Mo2CoNiPt3 (P21/m, monoclinic) was studied in DFT (r2SCAN), where its volume equals 14.0 Å³/atom.
Within r2SCAN+rVV10, LaLuTe3 (P21/m) is found to have a formation energy of -1.71 eV/atom.
Within r2SCAN+rVV10, Al2Se3 (C2/m) (no spin) is found to have a volume of 25.8 Å³/atom. When Al2Se3 (Cc) is measured, the volume is 24.63 Å³/atom (diffraction).
cubic zirconium(IV) nitride was studied in hybrid DFT (HSE06), where its computed least direct gap equals 1.56 eV. In experiments on Zr3N4 (I-43d), the band gap is 1.6 eV (cubic Th3P4 type, direct; spectroscopy combined with theory, soft X-ray spectroscopy).
Mn2VS4 (Cmmm, orthorhombic) was studied in r2SCAN+rVV10, where its formation energy equals -1.08 eV/atom.
Within r2SCAN+U+rVV10, Bi2Ti4O11 (C2/c) is found to have a magnetic moment of 0.00 μB/atom.
The (111) surface of NaBi (P4/mmm) was studied in r2SCAN+rVV10, where its surface energy equals 0.46 J/m2.
Within DFT (r2SCAN), SrLa3SbSe4 (P2/m) is found to have a volume of 34.5 Å³/atom.
Within r2SCAN+rVV10, Cu2HgRuSe4 (P21, monoclinic) is found to have a density of 7.90 g/cm³, an energy above competing phases of 51 meV/atom, a cohesive energy of 3.59 eV/atom and a states at Fermi level of 0.03 per eV per atom.
SnGeO (Ama2, orthorhombic) was studied in r2SCAN+rVV10, where its volume equals 18.8 Å³/atom.
Mn3B2N (Cmmm, orthorhombic) was studied in DFT (r2SCAN), where its bulk modulus equals 169 GPa.
CoO2 (cobalt dioxide) (Pnnm, orthorhombic) was studied in r2SCAN+U+rVV10, where its density equals 6.08 g/cm³ and its states at Fermi level equals 0.017 per eV per atom.
CsKP2 (P212121, orthorhombic) was studied in hybrid DFT (HSE06), where its computed band gap equals 1.45 eV.
Within r2SCAN+rVV10, IrAsS3 (Pnma) is found to have a formation energy of -0.40 eV/atom.
Within GW (G0W0 from r2SCAN), K8SrCaW4ReO20(AsO4) (P1, triclinic) is found to have a computed band gap of 6.12 eV.
the (110) CaAg2S2 surface (I41/amd, tetragonal) was studied in DFT (r2SCAN), where its surface energy equals 0.54 J/m2.
Within DFT (r2SCAN), Nb6C (P21/m, monoclinic) is found to have a formation energy of -0.22 eV/atom.
CsInO2 (I-42d, tetragonal) was studied in r2SCAN+rVV10, where its relative energy of the α-NaFeO2-type form equals 9 meV per atom.
Within DFT (r2SCAN), Pd5Se (C2/m, monoclinic) is found to have a formation energy of -0.10 eV/atom.
Within r2SCAN+U, MnFeF5 (C2/c, monoclinic) is found to have a volume of 13.2 Å³/atom.
Within r2SCAN+U, HgNiTi2O6 (R-3, rhombohedral) is found to have a volume of 11.2 Å³/atom.
Li2Ag5F12 (P-1, triclinic) was studied in hybrid DFT (HSE06), where its computed band gap equals 2.77 eV.
ZrVSbO7 (P21, monoclinic) was studied in r2SCAN+rVV10, where its volume equals 14.3 Å³/atom.
RuIr2O7 (P21/c) was studied in r2SCAN+rVV10, where its magnetic moment equals 0.00 μB/atom.